With r2SCAN meta-GGA, we obtain for Gd2CF in R-3m (remark: the magnetic order is undecided) a largest atomic moment of 7.00 μB, a magnetisation of 2.51 T, a size of the spin polarisation at Fermi level of 22 % and a lead of parallel spins over the best other order of 4 meV per magnetic atom. Calculations on PrFeSi in P4/nmm with r2SCAN meta-GGA (remark: 4f moments left out) yield a largest atomic moment of 2.44 μB, a magnetisation of 0.00 T, a size of the spin polarisation at Fermi level of 0.0 % and a lead of parallel spins over the best other order of -183 meV per magnetic atom. Calculations on neptunium monotelluride in Pm-3m with r2SCAN+rVV10 yield a largest atomic moment of 4.26 μB, a magnetisation of 1.03 T, a size of the spin polarisation at Fermi level of 52 % and a lead of parallel spins over the best other order of 123 meV per magnetic atom. With r2SCAN meta-GGA, we obtain for VAl2B4 in R-3m a largest atomic moment of 0.84 μB, a magnetisation of 0.00 T, a size of the spin polarisation at Fermi level of 0.0 % and a lead of parallel spins over the best other order of -40 meV per magnetic atom. Calculations on Sr4CuGaSi2 in Amm2 with r2SCAN+rVV10 yield a largest atomic moment of 0.04 μB, a magnetisation of 0.04 T and a size of the spin polarisation at Fermi level of 29 %. With r2SCAN meta-GGA, we obtain for Pu2Ni3Al in R-3m a largest atomic moment of 4.61 μB, a magnetisation of 0.00 T, a size of the spin polarisation at Fermi level of 0.0 % and a lead of parallel spins over the best other order of -57 meV per magnetic atom. With r2SCAN meta-GGA, we obtain for Ca2NdNi4 in R-3m (remark: 4f moments left out; the magnetic order is undecided) a largest atomic moment of 0.32 μB, a magnetisation of 0.00 T, a size of the spin polarisation at Fermi level of 0.0 % and a lead of parallel spins over the best other order of -2 meV per magnetic atom. With r2SCAN meta-GGA, we obtain for C15 ZrFe2 in Fd-3m a largest atomic moment of 2.51 μB, a magnetisation of 0.93 T, a size of the spin polarisation at Fermi level of 11 % and a lead of parallel spins over the best other order of 101 meV per magnetic atom. When it is measured, the ordered moment is 1.56 μB (MgCu2 type, for Fe) and the net moment is 1.15 μB/atom (at 4.2 K, from the saturation magnetisation, on a single crystal). Calculations on Rh2FeIn in Fm-3m with r2SCAN meta-GGA yield a largest atomic moment of 3.49 μB, a magnetisation of 0.88 T, a size of the spin polarisation at Fermi level of 62 % and a lead of parallel spins over the best other order of 111.2 meV per magnetic atom. With r2SCAN+rVV10, we obtain for GdSAt in Pmmn a largest atomic moment of 6.97 μB, a magnetisation of 0.00 T and a lead of parallel spins over the best other order of -3 meV per magnetic atom. With HSE06+D3, we obtain for MnBrCl in P3m1 a largest atomic moment of 4.48 μB, a magnetisation of 0.00 T and a lead of parallel spins over the best other order of -5 meV per magnetic atom. Calculations on CsLaRh4P4 in P4/mmm with r2SCAN meta-GGA yield a largest atomic moment of 0.13 μB, a magnetisation of 0.03 T, a size of the spin polarisation at Fermi level of 31 % and a lead of parallel spins over the best other order of 11 meV per magnetic atom. Calculations on Gd3Rh4As4 in Pmmm with r2SCAN meta-GGA (remark: the magnetic order is undecided) yield a largest atomic moment of 7.05 μB, a magnetisation of 1.19 T, a size of the spin polarisation at Fermi level of 10 % and a lead of parallel spins over the best other order of 2 meV per magnetic atom. Calculations on Ag2Sb2O7 in R-3m with r2SCAN meta-GGA yield a largest atomic moment of 0.67 μB, a magnetisation of 0.00 T and a size of the spin polarisation at Fermi level of 0.0 %. With r2SCAN meta-GGA, we obtain for CeNiGe in Pnma a largest atomic moment of 0.54 μB, a magnetisation of 0.00 T, a size of the spin polarisation at Fermi level of 0.0 % and a lead of parallel spins over the best other order of -17 meV per magnetic atom. With r2SCAN+rVV10, we obtain for GdIBrCl in C2/m (remark: the magnetic order is undecided) a largest atomic moment of 6.99 μB, a magnetisation of 0.69 T and a lead of parallel spins over the best other order of 0.0 meV per magnetic atom. Calculations on Tc4NiC2 in C2/m with r2SCAN meta-GGA (remark: the magnetic order is undecided) yield a largest atomic moment of 0.50 μB, a magnetisation of 0.00 T, a size of the spin polarisation at Fermi level of 0.0 % and a lead of parallel spins over the best other order of -3 meV per magnetic atom. With r2SCAN meta-GGA, we obtain for GdIr5 in P6/mmm (remark: the magnetic order is undecided) a largest atomic moment of 7.03 μB, a magnetisation of 0.77 T, a size of the spin polarisation at Fermi level of 7 % and a lead of parallel spins over the best other order of 1 meV per magnetic atom. With r2SCAN+rVV10, we obtain for GdBrCl2 in P2_1/m (remark: the magnetic order is undecided) a largest atomic moment of 6.98 μB, a magnetisation of 0.81 T and a lead of parallel spins over the best other order of 0.0 meV per magnetic atom. Calculations on LaRh3Be in Pm-3m with r2SCAN meta-GGA (remark: the magnetic order is undecided) yield a largest atomic moment of 0.16 μB, a magnetisation of 0.07 T, a size of the spin polarisation at Fermi level of 18 % and a lead of parallel spins over the best other order of 1 meV per magnetic atom. Calculations on V3W2Si3 in P3 with r2SCAN meta-GGA yield a largest atomic moment of 0.88 μB, a magnetisation of 0.00 T, a size of the spin polarisation at Fermi level of 0.0 % and a lead of parallel spins over the best other order of -6 meV per magnetic atom. With r2SCAN meta-GGA, we obtain for Gd3Pt in Pnma (remark: the magnetic order is undecided) a largest atomic moment of 7.28 μB, a magnetisation of 2.40 T, a size of the spin polarisation at Fermi level of 19 % and a lead of parallel spins over the best other order of 3 meV per magnetic atom. With r2SCAN meta-GGA, we obtain for LuCo2Tl in Pmma a largest atomic moment of 1.89 μB, a magnetisation of 0.00 T, a size of the spin polarisation at Fermi level of 0.0 % and a lead of parallel spins over the best other order of -4 meV per magnetic atom. With r2SCAN meta-GGA, we obtain for VRe2Si2 in I4/mmm a largest atomic moment of 1.00 μB, a magnetisation of 0.17 T, a size of the spin polarisation at Fermi level of 72 % and a lead of parallel spins over the best other order of 9 meV per magnetic atom.